Formula	Space group	Method	Result	experiment
defect chalcopyrite Al$_{2}$CdS$_{4}$	-	GGA-PBE	average volume per atom 23.3 Å3/atom	volume = 22.82 Å³/atom (diffraction)
Ti2VCN2	I4/mmm	GGA-PBE	N(E) within ~0.2 eV of E$_{F}$ 0.401 states/eV per atom	-